Calculated properties

Compound	Symmetry	System	Functional	Remark	Volume [A^3/atom]	experimental value
hexagonal CdSe	-	ε_[0001] = -3%, uniaxial	MACE-MPA-0 (machine-learned potential)	-	29.9	unstrained CdSe (P63mc): volume 28.05 Å³/atom (diffraction)
tetragonal ordered Nb0.5Ta0.5C	P4/mmm	-	revPBE	-	11.3	-
hexagonal MnB2	P6/mmm	-2.4% (11-20) biaxial strain	MACE-MPA-0 (machine-learned potential)	not the ground state	6.9	unstrained MnB2 (P6/mmm): volume 7.92 Å³/atom (diffraction)
cubic KNbO3	Pm-3m	-	PBEsol	-	12.7	KNbO3 (P4mm): volume 12.98 Å³/atom (diffraction)